crystal  space group  case  theory  remark  result  lab value
wurtzite GaSb  P63mc  started as wurtzite  RPBE  -  enthalpy of formation -0.19 eV per atom  GaSb (F-43m): formation enthalpy -41.9 kJ/mol
Ge2 O8 Pb1 Si1  C2, no. 5  uniaxially strained by -0.5% along [100]  SevenNet-l3i5 (machine-learned potential)  -  volume per atom 16.4 Å^3/atom  -
ordered K0.5Li0.5BiO3  R32, no. 155  -  AM05  doubtful: the gap is so narrow that the bands may be inverted  effective mass of electrons 1.07 m₀  -
β-Ge3N4  P63/m, no. 176  uniaxially strained by -1.6% along [0001]  GGA-PBE  -  lowest q = 0 optical phonon frequency ν_opt (minus sign if imaginary) 105.6 cm-1; orientationally averaged electronic relative permittivity ε_r,∞ 5.202  -
Li2 O6 W1 Zr1  R3, no. 146  -  HSE06@PBE  -  calculated min. direct gap 5.121 eV  -
Fe1 Ni5 O6  C2/m, no. 12  -  GGA-PBE  not the ground state  volume per atom 9.6 Å^3/atom  -
cubic perovskite CsCdF3  -  -  GGA-PBE  -  volume per atom 18.9 Å^3/atom  -
Ni6AlSn2  P-62m  -  MACE-MPA-0 (machine-learned potential)  -  Hill-averaged shear modulus G_H 45.55 GPa; VRH Young's modulus 123.9 GPa; c11 224.9 GPa; c12 137.1 GPa; c13 115.5 GPa; c33 168.4 GPa  -
Li2O  Pn-3m  -  rigid-ion Morse (force field)  without LO-TO splitting  highest optical phonon frequency at Γ 966 cm-1  Li2O (antifluorite, Fm-3m): highest zone-centre phonon 520 cm⁻¹ (powder, Raman spectroscopy)
Fe5CoB6  Amm2  +3.6% biaxial strain in the (100) plane  WC  -  density of states N(E) averaged over approximately E_F ± 0.4 eV 0.706 states/eV per atom; spin polarization near E_F -42.15 %; highest spin moment of any atom 1.704 Bohr magnetons  -
Be2 Ge1  Fm-3m, no. 225  -  r²SCAN  -  density of states N(E) averaged over approximately E_F ± 0.2 eV 0.064 states/eV per atom  -
ordered CaZr0.5Ti0.5O3  P4/mmm, no. 123  -  rigid-ion Morse (force field)  -  volume per atom 12.8 Å^3/atom  -